Calculated properties

crystal  space group  case  method  volume [Å³ per atom]  lab value
cinnabar (mercury sulfide)  P3<sub>2</sub>21  -  r2SCAN+D3(BJ)  24.1  volume = 23.55 Å³/atom (diffraction)
Mn3Fe2Ni2  R3m  -  MEAM (force field)  11.8  -
cobalt platinum palladium silicide CoPtPd<sub>2</sub>Si<sub>5</sub>  P3m1  -  DFT (PBEsol)  15.1  -
Zr4VC3N2  R-3m  -  DFT (PBEsol)  11.6  -
C<sub>3</sub>H<sub>20</sub>N<sub>4</sub>Se<sub>10</sub>  Fmm2  -  rVV10  15.7  -
calcium tantalum oxide Ca<sub>2</sub>TaO<sub>4</sub>  I4/mmm  -  DFT-LDA  13.0  -
intermetallic Hf<sub>3</sub>Zr<sub>3</sub>FeBi<sub>2</sub>  P-62m  -  AM05  21.0  -
Pb<sub>3</sub>BaLiB<sub>3</sub>N<sub>6</sub>  R-3m  -  DFT (PBEsol)  15.2  -
GaIn<sub>7</sub>P<sub>2</sub>As<sub>6</sub>  Pmm2  -1% equibiaxial strain in (001)  PET-OMat-S (machine-learned potential)  27.8  -
Ba<sub>2</sub>NaO<sub>6</sub>At  Fm-3m  -3.6% strain applied along the [001] axis  r2SCAN meta-GGA  15.0  -
MgNaSbCl<sub>6</sub>  P312  -  MACE-MPA-0+D3(BJ) (machine-learned potential)  25.7  -
PdCsO<sub>6</sub>Br  P312  -  SevenNet-l3i5 (machine-learned potential)  17.5  -
intermetallic PtCuGaIn  F-43m  -  DFT (PBEsol)  15.6  -
cubic potassium manganese chloride  -  -  r2SCAN meta-GGA  25.0  -
ordered SrSn<sub>0.75</sub>Si<sub>0.25</sub>  Pmm2  -1.5% strain applied along the [001] axis  DFT (PBEsol)  31.7  -
intermetallic YCoGa<sub>5</sub>  P4/mmm  +0.75% equibiaxial strain in (001)  MACE-MPA-0 (machine-learned potential)  17.6  -
Cu<sub>2</sub>Sc<sub>2</sub>Ba<sub>3</sub>O<sub>5</sub>S<sub>2</sub>  I4/mmm  +0.5% equibiaxial strain in (110)  r2SCAN meta-GGA  16.8  -
Sc<sub>8</sub>Ge<sub>2</sub>N<sub>2</sub>Se<sub>3</sub>S  C2/m  -  PET-OMAD-S (machine-learned potential)  17.3  -
GaInCdGeN<sub>4</sub>  I-4  -  MACE-MPA-0 (machine-learned potential)  13.6  -
silver thallium vanadium fluoride AgTlVF<sub>6</sub>  F-43m  -  r2SCAN meta-GGA  17.1  -
AuCu3-type uranium trialuminide  -  -  DFT (PBEsol)  18.9  volume = 19.23 Å³/atom (diffraction)
HgPb<sub>5</sub>Se<sub>3</sub>Te<sub>3</sub>  P3m1  -  DFT (PBEsol)  29.6  -
intermetallic Hf<sub>4</sub>Pd<sub>3</sub>Au  Pm  -  HSE06 hybrid DFT  19.0  -
intermetallic TiCoPtAl  F-43m  -1.2% strain applied along the [001] axis  DFT (PBEsol)  13.6  -